DFT results

Fe₂CdO₄ (Imma); PBEsol; magnetic moment per atom: 0.01 μ_B/atom
ZnCl₂ (Pnnm); PET-OMat-S+D3(BJ) (machine-learned potential); atomic volume: 20.7 Å³ per atom; vs experiment: ZnCl2 (P21/c): volume = 25.10 Å³/atom (diffraction)
C₁₀H₈BrN₃O₂ (P2₁/m); B1WC; calculated band-gap energy: 3.44 eV
BiKBaTe₃ (P2₁/m); ωB97X; calculated band-gap energy: 6.22 eV
Ag₂Cu₇ (P3̄1m); MACE-MPA-0 (machine-learned potential); Voigt–Reuss–Hill shear modulus: 39.32 GPa; Young's modulus (Voigt–Reuss–Hill average): 106.2 GPa; second-order elastic constant C11: 186.2 GPa; second-order elastic constant C12: 94.20 GPa; second-order elastic constant C13: 75.47 GPa; second-order elastic constant C33: 200.2 GPa
Ni₄Pt₄RuFe (P4mm), (110) biaxial strain, ε = +0.75%; HSEsol; calculated band-gap energy: 0.00 eV
WMnMg₂O₆ (P2₁/c), magnetic ordering: ferromagnetic; r²SCAN; magnetic moment per atom: 0.50 μ_B/atom
Pb2Ta2O7 (C2/m); HSE06; avg. NN distance at the Pb site (6 neighbors): 2.536 Å
CuPtPS₂ (Cmc2₁); r2SCAN-L; formation energy: -0.50 eV atom⁻¹
C2Cl4N3P (Cmcm), -0.75% biaxial strain in the (010) plane; rVV10; strain energy: 0.176 meV/atom; mean in-plane normal stress in the tension-positive convention: -0.202 GPa
Zn₂BeMgO₄ (I4̄2m); PBEsol; formation energy: -2.09 eV atom⁻¹
Al₃Pd₄La₂Si (P4̄m2), (100) biaxial strain, ε = +2.4%; rMS-RPBEl; atomic volume: 19.8 Å³ per atom
Bi₃Se₄ (R3̄m), at a pressure of 1.5 GPa; rev-vdW-DF2; electronic DOS in a window of about ±0.2 eV centered on the Fermi energy: 0.420 states/eV per atom
BiRbCl₆ (R3̄m); r²SCAN; calculated band-gap energy: 0.72 eV
C20H12As4S4 (C2/c); HSE06+D3(BJ) (remark: without LO-TO splitting); highest optical phonon frequency at Γ: 3261 cm-1
Al₃Nb₄ (P6/mmm); HSE06; calculated band-gap energy: 0.00 eV
Mg₅CaSe₆ (C2/m), (100) biaxial strain, ε = -0.8%; GLLB-SC; calculated lowest direct bandgap: 4.659 eV
CuIrMg₂O₆ (R3); r²SCAN; formation energy: -1.61 eV atom⁻¹
H₈TiN₂F₆ (P3̄m1); HSE06+D3 (remark: doubtful); hole effective mass mh* harmonically averaged over directions: 5.281 m_e
WTi₃N₆ (Cmc2₁); PET-OMAD-S (machine-learned potential); lowest zone-center optical phonon frequency (negative if imaginary): 36.58 cm-1
Au6Sn5 (C2/c), +1.5% biaxial strain in the (001) plane; r2SCAN+SOC; electronic DOS in a window of about ±0.4 eV centered on the Fermi energy: 0.376 states/eV per atom
AlNi₂ (I4/mcm); BEEF-vdW; formation energy: -0.24 eV atom⁻¹
C40 CrSi2 (P6222), +1.5% biaxial strain in the (0001) plane, other dimensions held; PBEsol; calculated band-gap energy: 0.31 eV; vs experiment: unstrained CrSi2 (P6222): band gap = 0.3 eV (approximate value)
SrAuO2 (Cmmm); MACE-MPA-0 (machine-learned potential); lowest zone-center optical phonon frequency (negative if imaginary): 39.44 cm-1
PbRu₂Y₃ (P4/mmm); PBEsol; bulk modulus B: 82 GPa
Rh₂FeHf₃ (P4/mmm); MACE-MPA-0 (machine-learned potential); atomic volume: 16.8 Å³ per atom
ZrCr2Pd9 (P4/mmm); r²SCAN; magnetic moment per atom: 0.54 μ_B/atom
Zr₂Al₂TeSe (P4mm); r²SCAN; formation energy: -0.33 eV atom⁻¹
ErPdSb (F-43m); HSE06 (remark: doubtful); calculated band-gap energy: 0.30 eV; vs experiment: band gap = 0.28 eV (polycrystal, Arrhenius slope of high-temperature resistivity)
Ga₂Cd₃Sr (P6/mmm); PET-OMat-S (machine-learned potential) (remark: doubtful: it relaxed to a cell whose proportions differ from the given one's by over 8%; without LO-TO splitting); highest optical phonon frequency at Γ: 167 cm-1
ScInGaAlSe6 (R3); PBEsol; bulk modulus B: 40 GPa
PtZrS₃Se (Pm); rev-vdW-DF2; formation energy: -0.98 eV atom⁻¹